Simulation summary

Compound	Space group	System	experimental value	Functional	Remark	Result
SrAu2Sn2	P4/nmm, no. 129	-	-	vdW-DF2	-	N(E) within ~0.4 eV of E_F 0.420 states/eV per atom
MoSi	Pnma	-	-	rMS-RPBEl	doubtful: the average over energy may be far from the value at the Fermi level itself, and can even change the other way	N(E) within ~0.4 eV of E_F 0.433 states/eV per atom
LaScPd2In2	P-3m1, no. 164	-	-	rMS-RPBEl	-	N(E) within ~0.4 eV of E_F 0.663 states/eV per atom
TiGe	Pnma, no. 62	-	-	r²SCAN	-	N(E) within ~0.4 eV of E_F 0.411 states/eV per atom
Cr2Ir2CoNi	Pm	1 + 1 superlattice	-	GGA-PBEsol	-	N(E) within ~0.4 eV of E_F 0.984 states/eV per atom
Mn4Fe2Pb3Ge3	Pmmm, no. 47	(1,1) superlattice	-	r²SCAN	-	N(E) within ~0.4 eV of E_F 0.556 states/eV per atom; electron spin polarization in an energy window around E_F 3.72 %; largest local magnetic moment (spin contribution) 2.829 μB
TiPtCuAu	I-4m2, no. 119	-	-	GGA-PBEsol	-	N(E) within ~0.4 eV of E_F 0.734 states/eV per atom; electron spin polarization in an energy window around E_F 7.83 %; largest local magnetic moment (spin contribution) 0.208 μB
Mn2Co4SiGe	P4/mmm, no. 123	(1,1) superlattice	-	LDA	-	N(E) within ~0.4 eV of E_F 0.510 states/eV per atom; electron spin polarization in an energy window around E_F 19.46 %; G_H 112.5 GPa; Young's modulus E in the Hill approximation 294.2 GPa; largest local magnetic moment (spin contribution) 2.963 μB; magnetocrystalline anisotropy K per atom (K > 0 for an easy axis) 0.003 meV/atom
Fe3Co4Cu	P4/mmm, no. 123	-	-	GGA-PBEsol	-	N(E) within ~0.4 eV of E_F 0.747 states/eV per atom; electron spin polarization in an energy window around E_F -38.36 %; largest local magnetic moment (spin contribution) 2.654 μB
CeAuGe	P6_3mc, no. 186	-	ordered moment = 1.05 μB (for Ce, 1.5 K, neutron powder diffraction)	r²SCAN+SOC	doubtful: the cells may be in different spin or electronic states, so their differences needn't come from the stated change	N(E) within ~0.4 eV of E_F 1.204 states/eV per atom; largest local magnetic moment (spin contribution) 0.922 μB; max. abs. orbital moment on a single atom 0.090 μB
CoNiGa2	P4/mmm	3 + 3 superlattice	-	HSE	-	N(E) within ~0.4 eV of E_F 0.321 states/eV per atom; electron spin polarization in an energy window around E_F -12.30 %; largest local magnetic moment (spin contribution) 1.235 μB
CrMoB	P4/nbm	2 + 2 superlattice	-	TM	-	N(E) within ~0.4 eV of E_F 0.754 states/eV per atom
Ti6MoFe	Pm-3, no. 200	-	-	HSE	-	N(E) within ~0.4 eV of E_F 1.329 states/eV per atom
ZrTiTa2V4Ge4	Pmm2	1 + 1 superlattice	-	AM05	-	N(E) within ~0.4 eV of E_F 0.531 states/eV per atom
BaSrMg6Ag4	Pmma, no. 51	(2,2) superlattice	-	r²SCAN	-	N(E) within ~0.4 eV of E_F 0.516 states/eV per atom
hcp Nb	P6_3/mmc, no. 194	-	-	LDA	-	N(E) within ~0.4 eV of E_F 1.292 states/eV per atom
Ta4MnP	P4/mcc	-	-	optB86b-vdW	-	N(E) within ~0.4 eV of E_F 0.949 states/eV per atom
trigonal BaSi2	P-3m1, no. 164	-	-	LDA	-	N(E) within ~0.4 eV of E_F 0.340 states/eV per atom
CaPd2SiP	I4mm, no. 107	-	-	BLYP	-	N(E) within ~0.4 eV of E_F 0.426 states/eV per atom
Y3PTe2	P-3m1, no. 164	-	-	MS-PBEl	-	N(E) within ~0.4 eV of E_F 0.454 states/eV per atom
LaScPd2InGa	P2/c	2 + 2 superlattice	-	GGA-PBEsol	-	N(E) within ~0.4 eV of E_F 0.677 states/eV per atom
YHf2C3	P-3m1	-	-	r²SCAN	-	N(E) within ~0.4 eV of E_F 0.321 states/eV per atom
YCu2Ni2In	Imm2, no. 44	(1,1) superlattice	-	MS-B86bl	-	N(E) within ~0.4 eV of E_F 0.611 states/eV per atom
ZrTa2N	P4/nmm, no. 129	-	-	LDA	-	N(E) within ~0.4 eV of E_F 0.695 states/eV per atom